BaTb2O4 [Pnma] / DFT (r2SCAN) / elongation of the Wulff shape: 1.14 / Wulff shape flatness: 1.05 / area fraction of the dominant facet family in the Wulff shape: 25 % / surface energy weighted by Wulff facet area fractions: 1.07 J/m² / E_form (5 nm NP): -3.447 eV per atom / sphericity Ψ of the equilibrium particle shape: 0.93
KCuNpS3 [Cmcm] / DFT (r2SCAN) / V/N: 24 A^3/atom; vs observed: volume 23.42 Å³/atom (296 K, diffraction)